r2SCAN predicts that Ba₅IrO₈ in #2 has a theoretical minimum direct energy gap of 1.08 eV. r2SCAN+U predicts that CdMnO₆Te in #149 has a ρ of 6.05 g cm⁻³ and an energy above the lowest-energy combination of other phases of -58 meV per atom. r2SCAN gives the (110) Fe₁₆Hf₃Sc₄Zr surface in #35 a work function φ of 3.54 eV. r2SCAN gives Sc2O3 in R-3m a ρ of 3.49 g cm⁻³ and a cohesive energy (E_coh) of 6.96 eV atom⁻¹. In the lab, Sc2O3 (Ia-3) shows a cohesive energy of 7.03 eV per atom (with the zero-point motion left in, extrapolated to 0 K, from enthalpies of formation and atomisation). In the lab, Sc2O3 (cubic, Ia-3) shows a density of 3.86 g/cm³ (293 K). r2SCANh gives MoO₄₀Pb₈Ti₁₅ in #6 a net spin moment of 0.00 Bohr magnetons per atom. r2SCAN+rVV10 gives Cd3Al2F12 in Ia-3d a bulk modulus of 79 GPa. r2SCAN predicts that NaLaRuH6 in F-43m has a volume per atom of 10.8 Å³ per atom. r2SCAN predicts that the (001) Co₇Ge₂ surface in #63 has a surface energy γ of 0.90 J/m². r2SCAN predicts that Ca₃Hf₅N₁₀Zr₂ in #12 has a modulus of rigidity (G) of 165 GPa and an elastic modulus of 395 GPa. r2SCAN gives O₅V₂ in #58 a surface energy weighted by Wulff facet area fractions of 0.29 J/m², a percentage of total facet area from the dominant form in the equilibrium morphology of 60 %, a flatness of the equilibrium crystal habit of 1.61, an elongation of the equilibrium crystal habit of 1.44, a Wulff shape sphericity Ψ of 0.80 and a formation energy of a 5-nanometer particle of -2.431 eV atom⁻¹. SCAN predicts that MnScSi in #189 has a maximum local moment m_max of 3.36 μ_B, a saturation magnetization of 0.00 T, a modulus of the electron spin polarization P(EF) of 0.00 % and an energy of the lowest non-ferromagnetic order relative to the ferromagnetic state of -79 meV per magnetic atom. r2SCAN gives a neutral Va_Fe center in Al₄FeRu in #22 a change in total cell magnetization due to one vacancy of 1 μ_B. r2SCAN predicts that Sr7Mn6O18(O2) in Amm2 has a ρ of 5.01 g cm⁻³, an energy above the lowest-energy combination of other phases of 61 meV per atom and a cohesive energy (E_coh) of 5.22 eV atom⁻¹. r2SCAN gives the (061) surface of Nd2Ni2In in Cmmm (no spin) a surface energy γ of 1.12 J/m². r2SCAN+rVV10 predicts that Ag₂Al₂S₃Te in #5 has a volume per atom of 23.0 Å³ per atom. HSE06 gives Ba₂HfO₆Pt in #225 a theoretical bandgap of 3.50 eV. r2SCAN predicts that CsTe₉Zr₈ in #187 has a volume per atom of 26.1 Å³ per atom. r2SCAN+rVV10 predicts that BeRb₂Se₂SiTe₂ in #15 has a ρ of 4.18 g cm⁻³, an energy above the lowest-energy combination of other phases of 10 meV per atom and a cohesive energy (E_coh) of 3.51 eV atom⁻¹. r2SCAN+rVV10 gives ordered Mg₀.₇₅Hg₀.₂₅Te₂ in #148 a formation energy of -0.54 eV atom⁻¹. r2SCANh predicts that Bi₁₂In₁₉IrO₄₈ in #1 has a theoretical bandgap of 2.32 eV. HSE06 gives GaN in Pm-3n a volume per atom of 13.9 Å³ per atom. As measured, GaN (P63mc) has a volume of 11.52 Å³/atom (diffraction). r2SCAN predicts that Bi₂Hf₂Ru in #139 has a formation energy of -0.36 eV atom⁻¹. r2SCAN+rVV10 gives Mg3AsN in P63/mmc a volume per atom of 15.1 Å³ per atom. r2SCAN predicts that a neutral N vacancy in BeAl2SiN4 in I-4 has a change in total cell magnetization due to one vacancy of 1 μ_B. r2SCAN, with faces that a learned potential relaxed and DFT didn't gives CaMo2As2 in P-6m2 a 5 nm particle formation energy from slabs optimized with a machine learning potential rather than DFT of -0.411 eV atom⁻¹. r2SCAN gives the (10-10) C₅HfMo₃Sc surface in #186 a work function φ of 3.60 eV. r2SCAN+rVV10 gives the (102) AuGaNi surface in #99 (no spin) a surface energy γ of 1.43 J/m². r2SCAN predicts that GeNa₂O₃ in #144 has a volume per atom of 13.9 Å³ per atom. Measurements on GeNa2O3 (Cmc21) find a volume of 13.78 Å³/atom (diffraction). r2SCAN predicts that Pd3B in Pnma has a modulus of rigidity (G) of 56 GPa and an elastic modulus of 153 GPa. derived from HSE06, and from the study of doping limits (r2SCAN+rVV10, against HSE06's band edges) gives GeNa₂Se₃ in #14 an energy difference between the n-type and p-type doping limits of 1.52 eV. r2SCAN gives Al₂Ba₈Si₃₅Zn₉ in #146 a volume per atom of 21.4 Å³ per atom. r2SCAN gives Hf₂LaN₄Nb in #166 a net spin moment of 0.00 Bohr magnetons per atom.